Calculated properties

| compound | symmetry | case | method | volume [A^3/atom] | observed |
|---|---|---|---|---|---|
| InFeRuTa | F-43m | - | vdW-DF3-opt2 | 15 | - |
| Hf | Im-3m | - | LDA+SOC | 20 | Hf (P63/mmc): volume 22.35 Å³/atom (diffraction) |
| Ti3Te4 | P6_3/m | - | DFT-PBEsol | 25 | - |
| Rb2SnPbAsBi | P3m1 | P3m1 order with 0% unlike pairs | DFT-r2SCAN | 38 | - |